{"formula": "NaScRuH6", "sg": "No. 216", "xc": "WC", "formation energy [eV per atom]": -0.46}
{"formula": "ordered Mg0.25Hg0.75S", "sg": "No. 160", "case": "+2% uniaxial strain along [1-100], other dimensions held", "xc": "MACE-MPA-0 (machine-learned potential)", "energy relative to the unstrained cell [meV/atom]": 2.526, "uniaxial stress, positive in tension [GPa]": 1.536}
{"formula": "RbZnCdBO3Cl2", "sg": "No. 146", "case": "at 0.5 GPa", "xc": "GGA-PBEsol", "volume [Å³ per atom]": 22.6}
{"formula": "Sr2UCu2S5", "sg": "No. 12", "case": "+3% uniaxial strain along [001], other dimensions held", "xc": "DFT-LDA", "calculated band gap [eV]": 0.00}
{"formula": "MgZnS2", "sg": "P3m1", "xc": "GGA-PBEsol", "formation energy [eV per atom]": -1.10}
{"formula": "MnGe", "sg": "No. 198", "case": "spins tetrahedral", "xc": "GGA-PBEsol", "density of states within about 0.2 eV of the Fermi level [states/eV per atom]": 1.013, "largest spin moment on one atom [μB]": 1.161, "energy relative to the parallel start [meV per Mn atom]": 71.50, "measured": "MnGe (B20 cubic, P213): ordered moment 1.83 μB (for Mn, 10 K, neutron powder diffraction)"}
{"formula": "ordered Hf0.5Zr0.5O2", "sg": "No. 65", "xc": "SevenNet-0 (machine-learned potential)", "bulk modulus [GPa]": 189}
{"formula": "CsFe2Sb2", "sg": "I4/mmm", "xc": "PET-OMat-S (machine-learned potential)", "remark": "doubtful: it relaxed to a cell whose proportions differ from the given one's by over 8%", "volume [Å³ per atom]": 26.3, "measured": "volume 24.62 Å³/atom (diffraction)"}
{"formula": "RbZnCO3F", "sg": "No. 187", "xc": "HSE06@PBE", "calculated band gap [eV]": 2.75}
{"formula": "ordered Mo0.5W0.5Si2", "sg": "No. 129", "xc": "r²SCAN", "calculated band gap [eV]": 0.00}
{"formula": "C18H8N4O2", "sg": "No. 12", "case": "at 0.5 GPa", "xc": "r2SCAN+D3(BJ)", "hole mass (harmonic mean over directions) [m_e]": 1.853}
{"formula": "Ti6TaAl5", "sg": "No. 65", "xc": "GGA-PBEsol", "remark": "without LO-TO splitting", "highest zone-center phonon frequency [cm⁻¹]": 363}